Simulation summary

crystal	symmetry	method	remark	B_0 [GPa]	experimental value
CaZnSbH	R-3m	PBEsol	-	49	-
Ni3Al2Bi	P-6m2	HSE06	-	129	-
Hf3SnO8	P-43m	r2SCAN	-	246	-
tetragonal In4Bi2SbSe	I-42m	SevenNet-0 (machine-learned potential)	-	33	-
orthorhombic Hf2TiRu3Al6	Imm2	PBEsol	-	166	-
MgYIr2Ga2	P-3m1	MACE-MPA-0 (machine-learned potential)	-	96	-
cubic CuZnGe	F-43m	AM05	-	97	-
monoclinic Sc2YGaN4	C2/m	HISS	-	210	-
tetragonal Rb2NiBr5	I4mm	SevenNet-l3i5 (machine-learned potential)	-	11	-
orthorhombic ordered BaSe0.25Te0.75	Cmmm	PBEsol	-	34	-
tetragonal YbLu3Co8	P-4m2	MACE-MPA-0 (machine-learned potential)	-	125	-
trigonal ordered In0.25Ga0.75P0.75Sb0.25	P3m1	PET-MAD-S 1.6 (machine-learned potential)	-	66	-
monoclinic ZrS2	P21/m	PET-OMAD-S (machine-learned potential)	-	78	ZrS2 (P-3m1): bulk modulus 32.7 GPa (powder, synchrotron XRD without pressure medium)
hexagonal Mg3Sc3Pt2	P-62m	PBEsol	-	84	-
Ti3Ru4Ir	R-3m	PBEsol	-	252	-
rhombohedral In4Al3Sb3As4	R3m	PET-OMat-S (machine-learned potential)	-	47	-
monoclinic Cu2ZnAl2Se5	Cm	MACE-MPA-0 (machine-learned potential)	-	62	-
Ni2B	P63/mmc	PET-OMat-S (machine-learned potential)	-	196	Ni2B (I4/mcm): bulk modulus 236.8 GPa (powder, high-pressure X-ray diffraction)
orthorhombic Mg4Mn3RuAl4	Immm	r2SCAN	doubtful	63	-
hexagonal ordered Hf2In0.5Al0.5	P-6m2	PET-OMat-S (machine-learned potential)	-	106	-
cubic V6IrNi	Pm-3	HSE06	-	247	-
RuRh2Pt	I-4m2	HSE06	-	309	-
orthorhombic Cu2In4SbPTe4	C222	PBEsol	-	51	-
rhombohedral CaBi2HfO6	R3	PBEsol	-	93	-